Computed values

AgNi₅Sn₂ (space group Amm2, No. 38) by DFT-PBEsol → volume 13.3 Å³/atom
γ′-AlCu₃ by EAM (force field) → volume 12.4 Å³/atom
Al₂Cu (space group P4/mmm, No. 123) by revPBE → volume 16.8 Å³/atom; vs experimental value: Al2Cu (I4/mcm): volume 14.96 Å³/atom (diffraction)
BiO₆Pb₂Ta (space group R3̄, No. 148) by vdW-DF-cx → volume 15.1 Å³/atom